Simulation summary

| formula | symmetry | case | measured | theory | remark | result |
|---|---|---|---|---|---|---|
| Cu7P | Fm-3m, no. 225 | neutral V(P) center, supercell size: 32 atoms, chemical potential limit: Cu-rich | - | HSE06 hybrid DFT | doubtful: it includes the strain energy of another functional's geometry | defect formation energy 0.9 eV |
| Sb2S3 | P21/m, no. 11 | - | - | r²SCAN+rVV10 | - | me* 0.31 m0 |
| Ni2SeTe2 | P-1, no. 2 | (0 1 0) slab, 10.6 Å thick film | - | PET-OMat-S (machine-learned potential) | - | surface formation energy 0.6 J/m^2 |
| IrCaO3 | Cmcm, no. 63 | Se(O) center (4-fold site), 1 out of 18 | - | SevenNet-l3i5 (machine-learned potential) | - | substitutional energy 4.6 eV |
| VYbO4 | I41/amd, no. 141 | (1 1 0) slab, 7.4 Å thick film | - | DFT (PBEsol) | - | average DOS within approximately ±0.2 eV of the Fermi level 1.558 states/eV per atom; spin polarization near the Fermi level -99.44 %; highest spin moment of any atom 0.821 μB |
| Bi2Au3Na2Rb | R-3m, no. 166 | Sr(Rb) center, 1 out of 4 | - | DFT (PBEsol) | - | substitutional energy -0.7 eV |
| MgSO4 | I-4 | (100) surface, 5.2 Å film | - | DFT-LDA | - | ionization potential 8.2 eV |
| BiPd4Sr2Sb | C2/c, no. 15 | - | - | vdW-DF-C09 | doubtful: it includes the strain energy of another functional's geometry | formation enthalpy -0.7 eV/atom |
| Sn2GeSi2 | P-1, no. 2 | Bi(Sn) center (next to 1 Ge, 2 Si and 1 Sn), 1 out of 12 | - | SG4 | - | average DOS within approximately ±0.4 eV of the Fermi level 0.184 states/eV per atom |
| Ni3Co10Ir | P3m1, no. 156 | Mn(Ni) center (site 2 of 3), x_Mn = 11.1% | - | PBEsol+DMFT | - | maximum long-time d-shell magnetic moment in the paramagnetic phase 2.624 μB; largest instantaneous d-electron local moment 3.088 μB |
| ZnAg2BaF8 | P-1, no. 2 | neutral F(i) center, periodic cell with 36 atoms | - | r²SCAN+rVV10 | - | average DOS within approximately ±0.4 eV of the Fermi level 0.383 states/eV per atom |
| AlInSe3 | Cmc21, no. 36 | neutral In(Al) center, periodic cell with 30 atoms | - | DD-r²SCANH | - | computed maximum gap around the Fermi energy 2.342 eV; computed gap between the highest occupied and lowest unoccupied levels 2.342 eV |
| Zr2Hf3Se10 | - | neutral Hf(Zr) center in a sheet, periodic cell with 30 atoms | - | optB86b-vdW | - | ionization potential 5.6 eV |
| MnNaRb2F6 | - | (100) film, t ≈ 12 Å, outermost F atoms replaced with H | - | HSE06 hybrid DFT | - | computed E_gap 0.0 eV |
| In3Pd4 | R-3, no. 148 | Pb(In) center, 1 out of 12 | - | HSE06 hybrid DFT | doubtful | substitutional energy 0.8 eV |
| ScTa4Fe5 | P4/mmm | (110) surface, 8.6 Å film | - | r2SCAN meta-GGA | doubtful | electron work function 4.5 eV |
| Rh3Pu | Pm-3m, no. 221 | Ni(Rh) center, 1 out of 24 | - | DFT-LDA | - | average DOS within approximately ±0.4 eV of the Fermi level 2.146 states/eV per atom; spin polarization near the Fermi level 64.60 %; net magnetic moment of the simulation cell (spin only) 24.84 μB; highest spin moment of any atom 3.775 μB |
| ZnTa8 | I4/mmm, no. 139 | (1 1 0) slab, 13.6 Å thick film | - | DFT (PBEsol) | - | surface formation energy 2.8 J/m^2 |
| BiAg2O3 | Pnn2, no. 34 | Zn(Ag) center (3-fold site), 1 out of 8 | undoped BiAg2O3 (orthorhombic Pnn2): band gap 1.25 eV (ceramic, spectroscopic ellipsometry) | r2SCAN meta-GGA | - | computed maximum gap around the Fermi energy 0.889 eV; computed gap between the highest occupied and lowest unoccupied levels 0.231 eV |
| SnGaTe | R-3m, no. 166 | - | - | vdW-DF3-opt1 | - | average DOS within approximately ±0.2 eV of the Fermi level 0.146 states/eV per atom |
| V2FeAg2KO8 | P-3, no. 147 | neutral K(Ag) center, periodic cell with 42 atoms | - | DFT (PBEsol) | not the ground state | net magnetic moment of the simulation cell (spin only) 15 μB; highest spin moment of any atom 3.803 μB |
| Mg5Zn | R32 | neutral Mg vacancy (next to 10 Mg and 2 Zn), 48-atom cell, Zn-rich | - | PET-MAD-S 1.6 (machine-learned potential) | - | defect formation energy 0.7 eV |
| In2Fe8Zr5Hf | C2/m, no. 12 | - | - | DFT (PBEsol) | - | formation enthalpy -0.2 eV/atom |
| Sc5As4Se | Immm, no. 71 | - | - | MACE-MPA-0 (machine-learned potential) | - | volume 21 Å3/atom |